Simulation summary

CrYO₄F (C2/m, No. 12) / r2SCAN / bulk modulus B: 77 GPa
silicon diselenide (SiSe₂) (P2₁/c, No. 14) / r²SCAN+D4 (remark: without LO-TO splitting) / highest-frequency Γ mode without LO–TO splitting: 496 cm^-1; vs observed: SiSe2 (bulk chain structure of edge-sharing tetrahedra, Ibam): highest zone-centre phonon 515 cm⁻¹ (Raman)
rock-salt yttrium monoxide / isotropic Eliashberg theory in PBEsol / isotropic Migdal–Eliashberg critical temperature: 13.1 K
Zn₄TeSe₂S (I4̄2m, No. 121) / Boltzmann equation in r²SCAN / wave-like tunneling fraction of the lattice thermal conductivity at 300 K from the Boltzmann transport equation with r2SCAN: 0.98 % / lattice thermal conductivity anisotropy ratio κ_max/κ_min at 300 K (BTE, r2SCAN): 1.03 / κ_lat along the lowest-conductivity axis (T = 300 K, BTE, r²SCAN): 12.46 W/(m K) / r2SCAN Boltzmann-equation mean phonon linewidth relative to frequency at 300 K: 1.19 % / orientationally averaged κ_lat at 300 K from r2SCAN: 12.6 W/(m K)